{"formula": "h-boron nitride", "sg": "#194", "case": "biaxially strained by +0.75% in the (0001) plane", "xc": "DFT (LDA)", "atomic volume [A^3/atom]": 8.9, "experiment": "unstrained BN (P63/mmc): volume = 9.04 Å³/atom (diffraction)"}